r²SCAN run on AuCd5 [P-62m], (0001) surface finished: surface energy = 0.6 J/m2
r2SCAN+rVV10 run on CaTi2Ir2 [I4/mmm], (001) facet finished: surface energy = 1.6 J/m2
derived from HSE06, and from the study of doping limits (r2SCAN, against HSE06's band edges) run on Ga2GeSe [I-42d] finished: span between the two doping limits = 0.82 eV
HSE06 run on TbSb3Se6 [P21/m] (remark: 4f levels left out) finished: theoretical least direct gap = 1.07 eV
G₀W₀@r2SCAN run on lead diphosphate (Pb2P2O7) [P-1], start: r²SCAN finished: least direct gap by G0W0 from r2SCAN = 6.08 eV, excess of the least direct gap over the band gap by G0W0 from r2SCAN = 0.10 eV
GGA-PBEsol run on La5Ge3 [P63/mcm], (10-10) surface finished: surface energy = 0.9 J/m2
r2SCAN, without spin-orbit coupling, over all directions run on Al2GeO5 [Pnnm] finished: electron effective mass = 0.43 m_e
r²SCAN run on Y3S2 [R-3m] finished: volume = 24 Å³/atom
r²SCAN run on BiNb15N20 [Cm] finished: magnetic moment = 0.0 μB/atom
r2SCAN+rVV10 run on Bi2GeTe4 [R-3m] finished: formation energy = -0.2 eV/atom [observed: formation enthalpy -149.8 kJ/mol (powder, 298 K, EMF of concentration cells)]
r²SCAN run on alpha-CaAlF5 [C2/c] finished: magnetic moment = 0.0 μB/atom
HSE06 run on Sr7ZnAl16Si16O64 [P1] finished: theoretical band gap = 5.8 eV